compound, symmetry, system, functional, atomic volume [Å³/atom], observed
V₄CrMn, P4/mmm, -1.2% biaxial strain in the (100) plane, r2SCAN, 12, -
Ga2Se2Te, I41md, -, r2SCAN, 29, volume = 28.26 Å³/atom (diffraction)
LaZr₂Ge, Cmcm, -, r2SCAN, 25, -
Cr₆PdGa, Pm-3, -, r2SCAN, 12, -
lanthanum bromide, Cmcm, -, rev-vdW-DF2, 31, LaBr3 (P63/m): volume = 30.98 Å³/atom (diffraction)
ilmenite-type zinc metasilicate, R-3, -, WC, 9, ZnSiO3 (C2/c): volume = 11.05 Å³/atom (diffraction)
GdMgAsO, P4/nmm, -, MACE-MPA-0 (machine-learned potential), 19, -
Cs2KMoF6, Fm-3m, -, HSE06, 20, -